Simulation summary

Ga₂AlAsTe₃ (Cc)
functional: r2SCAN+rVV10
magnetic moment: 0.00 μB per atom

YSc(BO₃)₂ (R3̄)
functional: r2SCAN
volume per atom: 10.9 Å³/atom

RbLuZnSe₃ (rubidium lutetium zinc selenide) (Cmcm)
functional: an optimally tuned hybrid with spin-orbit coupling
theoretical VBM–CBM gap: 3.76 eV

Y₄Te₂Se (R3̄m)
functional: r2SCAN
formation energy: -1.43 eV atom⁻¹

PdGeS₃ (C2/m), point defect Sb_S
functional: the study of a defect (r2SCAN+rVV10, against HSE06's band edges)
defect formation enthalpy at mid-gap EF under the growth conditions most favourable to the defect: 1.74 eV

Zn₂Sc₂O₅ (zinc scandium oxide) (R3m)
functional: r2SCAN+rVV10
mass density: 4.58 g/cm3
formation energy ΔEcp relative to the most competing phases: 108 meV per atom
cohesive energy: 5.68 eV atom⁻¹

LuYO2F2 (R3m)
functional: HSE06
theoretical VBM–CBM gap: 6.83 eV

Ce5Si3 (P63/mcm), (10-10) surface
functional: r2SCAN
surface energy per unit area: 0.98 J m⁻²

AlAs (aluminum arsenide)
functional: QSGW with the vertex
vertex-corrected QSGW band gap: 2.54 eV
vertex-corrected QSGW direct band gap: 3.27 eV
expt.: band gap = 2.13 eV (zincblende, 300 K, indirect), smallest direct gap = 3.02 eV (zincblende, 300 K, earlier measurement quoted from literature)

Mg₂ZnO₃ (magnesium zinc oxide) (P3̄m1)
functional: r2SCAN+U, scaled to measurement
Mn²⁺ luminescence energy from r2SCAN+U: 1.74 eV

intermetallic V₇Sn (I4/mmm)
functional: r2SCAN
remark: the magnetic order is undecided
largest atom-resolved magnetic moment: 1.13 Bohr magnetons
μ_0M_s: 0.07 T
magnitude of the spin polarisation of the Fermi-level density of states: 4 %
min(E_non-FM) − EFM: -19 meV per magnetic atom

HfTiN (hafnium titanium nitride) (Cmmm), (100) facet
functional: the study of adsorption in HSE06 (starting from r2SCAN's structures)
H adsorption energy (HSE06): -1.19 eV
N adsorption energy (HSE06): -2.23 eV
difference in adsorption energies (H minus N) at the HSE06 level: 1.04 eV

Y4In2O (I4/mmm)
functional: r2SCAN
B0: 71 GPa

Mg₂Cd₂TeSe₃ (C2), point defect As_Se
functional: r2SCAN+rVV10, against HSE06's band edges
acceptor ionization energy: 1.15 eV
deepest defect level measured from the nearest band edge: 1.15 eV
defect-related photoluminescence (PL) peak energy: 0.86 eV
classical capture barrier height in the configuration coordinate diagram: 0.49 eV

Heusler Pd₂ZrIn
functional: r2SCAN
B0: 152 GPa

Ti2WPd (P4/mmm), interstitial Cu
functional: r2SCAN
binding energy for single-Cu insertion: -3.31 eV
partial atomic volume of a single added Cu atom: 18.4 Å3
Δμ_tot of the cell upon incorporation of a single Cu atom: 0.00 Bohr magnetons

NdRh2P2 (P4/nmm), (111) surface
functional: r2SCAN
surface energy per unit area: 1.16 J m⁻²

α-Al₄SiC₄
functional: the study of doping limits (r2SCAN, against HSE06's band edges)
n-type doping limit below the CBM: 0.80 eV
p-type pinning energy relative to the VBM: 1.20 eV
lesser of the p-type doping limit above EV and the n-type doping limit below EC: 0.80 eV

ScFe₂BC (Cmcm), (112) facet
functional: r2SCAN
work function Φ: 4.12 eV

intermetallic Ta₄MoFe (P4/mmm)
functional: r2SCAN
mass density: 14.80 g/cm3
formation energy ΔEcp relative to the most competing phases: 17 meV per atom
cohesive energy: 7.12 eV atom⁻¹
D(EF): 0.57 per eV per atom

CeMgN₂ (cerium magnesium nitride) (R3̄m)
functional: Slack's formula on r2SCAN's elastic constants
Slack-model lattice thermal conductivity κL at 300 K: 11.5 W/m·K

CdInAsS (R3m)
functional: HSE06 with spin-orbit coupling where it matters, averaged at 300 K, over all directions
average effective mass of holes with the HSE06 hybrid functional: 0.26 m_e

intermetallic Zr₂Au₃ (P4/nmm)
functional: r2SCAN
mass density: 13.36 g/cm3
formation energy ΔEcp relative to the most competing phases: 20 meV per atom
cohesive energy: 4.96 eV atom⁻¹
D(EF): 0.41 per eV per atom

orthorhombic YF₃ (Pnma), point defect O_F
functional: the study of a defect (r2SCAN, along one configuration coordinate)
HR factor of the defect: 46.1
RT width of the acceptor PL band: 0.79 eV

Zn₂OSe (I4̄2d), put: acceptor, on: cation, density: saturated, kelvin: 300, level: hse06
functional: the equilibrium of acceptors and holes (r2SCAN, with HSE06's dopant levels and band edges)
log10 valence-band hole density (cm⁻³, T = 300 K): 6.8
log10 of the dissolved acceptor concentration in cm⁻³: 19.1
electron chemical potential at 300 K measured from the top of the valence band: 0.81 eV

PtTe (platinum telluride) (R3̄m)
functional: vdW-DF-cx
mass density: 11.86 g/cm3
formation energy ΔEcp relative to the most competing phases: -1 meV per atom
D(EF): 0.48 per eV per atom

Rh5Ga2Al (Pbam)
functional: r2SCAN
mass density: 10.36 g/cm3
formation energy ΔEcp relative to the most competing phases: 15 meV per atom
cohesive energy: 5.18 eV atom⁻¹
D(EF): 0.57 per eV per atom

Zr₆ON₂ (Pnnm), (102) facet
functional: r2SCAN
surface energy per unit area: 2.02 J m⁻²

2H-AgCoO2 (P63/mmc)
functional: r2SCAN+U+rVV10
volume per atom: 10.8 Å³/atom

NpPd8 (I4/mmm)
functional: r2SCAN
remark: the magnetic order is undecided
largest atom-resolved magnetic moment: 2.91 Bohr magnetons
μ_0M_s: 0.00 T
magnitude of the spin polarisation of the Fermi-level density of states: 0.00 %
min(E_non-FM) − EFM: -2 meV per magnetic atom

Cu₂CdSnTe₂Se₂ (Fmm2)
functional: the study of doping limits (r2SCAN+rVV10, against HSE06's band edges)
n-type doping limit below the CBM: 0.13 eV
p-type pinning energy relative to the VBM: -0.10 eV
lesser of the p-type doping limit above EV and the n-type doping limit below EC: -0.10 eV

Mn2FeSi (F-43m), (110) surface
functional: PET-MAD
non-dissociative N₂ adsorption energy for structures optimised and evaluated with a machine-learning interatomic potential: -1.45 eV